Calculated properties

The (001) facet of rock salt baria (8.4 Å film) was studied in RPBE, where its calculated band gap equals 1.84 eV. Experimentally, bulk BaO (rocksalt, Fm-3m) has a band gap of 4.0 eV. WS2 (space group P63/mmc) was studied in HSE06@PBE, where its calculated band gap equals 1.34 eV. As measured, WS2 (P63/mmc) has a band gap of 1.38 eV. A sheet of alpha-PbO (space group P4/nmm) (2 layers) was studied in HSE06@PBE, where its calculated band gap equals 2.98 eV. When bulk PbO (α, P4/nmm) is measured, the band gap is 1.96 eV (direct). Within HSE06@PBE, a 2D form of orthorhombic tin(II) oxide (SnO) (space group Pmn2<sub>1</sub>) (2 layers) is found to have a calculated band gap of 2.82 eV. Experiment gives SnO (P4/nmm) an optical gap of 4.2 eV (nanostructure, 1 layer, electron energy-loss onset). Within GGA-PBE, a (100) slab of germanium(IV) oxide (GeO<sub>2</sub>) (about 11 Å thick, with Te for the outermost O) is found to have a calculated band gap of 0.00 eV. Within HSE06@PBE, the (010) surface of In3AlAs4 (space group Cm) (6.3 Å film) is found to have a calculated band gap of 0.87 eV. Within HSE, a sheet of Sb2TaNbS8 is found to have a calculated band gap of 0.00 eV. Within GGA-PBEsol, rhombohedral Bi<sub>2</sub>Ag<sub>2</sub>SeS<sub>3</sub> (space group R-3m) is found to have a calculated band gap of 0.25 eV. The (010) facet of monoclinic ordered AlP<sub>0.25</sub>As<sub>0.75</sub> (space group Cm) (10.0 Å film) was studied in HSE06@PBE, where its calculated band gap equals 1.52 eV. Within HSE06@PBE, orthorhombic ordered CdS<sub>0.5</sub>Se<sub>0.5</sub> (space group Pmn2<sub>1</sub>) is found to have a calculated band gap of 1.52 eV. Within r2SCAN0, orthorhombic Ga<sub>5</sub>NP<sub>3</sub>As (space group Imm2) is found to have a calculated band gap of 2.14 eV. Within WC, hcp hafnium metal (space group P6<sub>3</sub>/mmc) is found to have a calculated band gap of 0.00 eV. In the lab, Hf (P63/mmc) shows a band gap of 0 eV (a metal, no gap). Within rSCAN, the (0001) surface of In2S3 (space group R-3c) (5.9 Å film) is found to have a calculated band gap of 1.83 eV. When bulk In2S3 (β, I41/amd) is measured, the band gap is 2.1 eV (indirect). The (110) facet of zinc blende aluminum monophosphide (5.8 Å film) was studied in HSE, where its calculated band gap equals 1.04 eV. Experimentally, bulk AlP (zincblende, F-43m) has a band gap of 2.43 eV (300 K, indirect). Within r²SCAN, a 2D form of ordered TiSe<sub>0.5</sub>S<sub>1.5</sub> is found to have a calculated band gap of 0.77 eV. The (11-20) surface of B2NP (space group R3m) (7.2 Å film) was studied in PW91, where its calculated band gap equals 0.19 eV. A sheet of Bi3Sb3Se3TeS5 was studied in DFT-LDA, where its calculated band gap equals 0.66 eV. Within r²SCAN, the (0001) surface of trigonal Te (space group P3121) (17.9 Å film) is found to have a calculated band gap of 0.22 eV. When bulk Te (P3121) is measured, the band gap is 0.33 eV (298 K). The (110) surface of zinc-blende AlAs (space group F-43m) (6.0 Å film) was studied in HSE06@PBE, where its calculated band gap equals 0.87 eV. Experimentally, bulk AlAs (zincblende, F-43m) has a band gap of 2.13 eV (300 K). The (100) facet of orthorhombic barium disulfide (BaS<sub>2</sub>) (space group Cmmm) (10.8 Å film) was studied in GGA-PBE, where its calculated band gap equals 0.00 eV. When BaS2 (C2/c) is measured, the band gap is 2.72 eV (nanostructure, diffuse reflectance). Within HSE06@PBE, the (010) facet of monoclinic SiGe<sub>2</sub>N<sub>4</sub> (space group P2<sub>1</sub>/m) (4.5 Å film) is found to have a calculated band gap of 1.73 eV. rhombohedral SnMg<sub>2</sub>GeO<sub>6</sub> (space group R3) was studied in HSE06@PBE, where its calculated band gap equals 4.17 eV. orthorhombic CsBC<sub>7</sub> (space group Amm2) was studied in HSE06@PBE, where its calculated band gap equals 0.65 eV. Within PBE+U, monoclinic TiZrNbHfO<sub>8</sub> (space group Pm) is found to have a calculated band gap of 0.69 eV.